DFT-r2SCAN predicts that Cd1 Pb1 Sb4 Sn2 in I-4 (+1.6% (001) biaxial strain) has a mean atomic volume of 38.2 Å^3/atom. DFT-HSE06 predicts that Cd1 Cs1 Li1 Se2 in I-4m2 has a mean atomic volume of 29.1 Å^3/atom. DFT-PBEsol predicts that Pd2CuAu in P4/mmm has a mean atomic volume of 14.3 Å^3/atom. HSE12s+SOC predicts that LiAg2Si in Fm-3m has a mean atomic volume of 15.4 Å^3/atom. DFT-PBEsol gives Cu1 Li1 Sc2 Se4 in I-42m a mean atomic volume of 24.5 Å^3/atom. PET-OMAD-S (machine-learned potential) gives Ag1 K1 Se1 in P4/nmm a mean atomic volume of 25.1 Å^3/atom. As measured, it has a volume of 25.84 Å³/atom (diffraction). optB88-vdW predicts that CdI2-type SiS2 in P-3m1 (-0.5% [11-20] uniaxial strain) has a mean atomic volume of 18.5 Å^3/atom. When unstrained SiS2 (I-42d) is measured, the volume is 21.34 Å³/atom (diffraction). DFT-HSE06 gives B2 Co1 Fe1 in Imm2 (remark: doubtful: a missing or small moment may come from starting with too little spin, or none) a mean atomic volume of 8.1 Å^3/atom. MS1 predicts that In1 Sn3 in I4/mmm has a mean atomic volume of 26.4 Å^3/atom. AM05 gives CsCl-type SrO a mean atomic volume of 14.7 Å^3/atom. In experiments on SrO (Fm-3m), the volume is 17.01 Å³/atom (diffraction). HSE12s gives CuNb2S5O in P1 a mean atomic volume of 21.5 Å^3/atom. TM predicts that Ag1 Mg4 Ti1 in P4/mmm has a mean atomic volume of 19.3 Å^3/atom. DFT-r2SCAN predicts that Al2 La6 O1 in Fm-3m (-0.75% [110] uniaxial strain) has a mean atomic volume of 28.7 Å^3/atom. rev-vdW-DF2 gives BiInO3 in Pnma a mean atomic volume of 13.9 Å^3/atom. In experiments on it, the volume is 13.99 Å³/atom (diffraction). DFT-r2SCAN gives Cd1 Hg1 Mg1 S4 Zn1 in Pm a mean atomic volume of 23.3 Å^3/atom. DFT-HSE06 gives Ga2 Mg1 Ti1 in P4/mmm a mean atomic volume of 16.2 Å^3/atom. PBEsol0 predicts that rhombohedral Al4C3 has a mean atomic volume of 11.3 Å^3/atom. Measurements on it find a volume of 11.42 Å³/atom (diffraction). DFT-r2SCAN gives Mn1 Pt1 in P4/mmm a mean atomic volume of 14.8 Å^3/atom. In the lab, it shows a volume of 14.66 Å³/atom (diffraction). MS-B86bl gives Ge1 Ta1 in Cmcm a mean atomic volume of 16.5 Å^3/atom. DFT-PBEsol gives Ni5 Ta1 in P-62m a mean atomic volume of 11.4 Å^3/atom. SevenNet-l3i5 (machine-learned potential) predicts that O2 Pb1 in Fm-3m has a mean atomic volume of 13.2 Å^3/atom. Measurements on O2 Pb1 (P42/mnm) find a volume of 13.88 Å³/atom (diffraction). TPSS gives SrIr2As2 in I4/mmm a mean atomic volume of 20.2 Å^3/atom. MS-B86bl gives C2 P1 Sn1 Ta4 in P-6m2 a mean atomic volume of 14.5 Å^3/atom. SOGGA11 predicts that spinel CdIn2O4 in Fd-3m (+2.4% (111) biaxial strain) has a mean atomic volume of 15.1 Å^3/atom. In experiments on unstrained CdIn2O4 (Fd-3m), the volume is 13.75 Å³/atom (diffraction). DFT-r2SCAN gives Nb5 Ti1 in Cmmm (at 5 GPa) a mean atomic volume of 17.3 Å^3/atom. MACE-MPA-0 (machine-learned potential) predicts that Al1 Au1 Se2 in I-42d has a mean atomic volume of 24.9 Å^3/atom. DFT (LDA) predicts that As1 Ca2 Mg1 N1 in P4/mmm has a mean atomic volume of 18.4 Å^3/atom. optPBE-vdW gives Bi2 Cl2 S1 Te1 in P3m1 a mean atomic volume of 31.9 Å^3/atom. HSE03 predicts that Cu1 Ga1 La4 in P4/mmm (remark: doubtful: it relaxed to a cell whose proportions differ from the given one's by over 8%) has a mean atomic volume of 30.9 Å^3/atom. DFT-r2SCAN gives Zr2InC MAX phase in P6_3/mmc a mean atomic volume of 18.4 Å^3/atom. PET-OMAD-S (machine-learned potential) gives Mo1 Pt2 W1 in I4/mmm a mean atomic volume of 14.9 Å^3/atom. HISS predicts that As4 Ca3 Cd2 Cu2 in P-3m1 (-0.75% (11-20) biaxial strain) has a mean atomic volume of 21.6 Å^3/atom.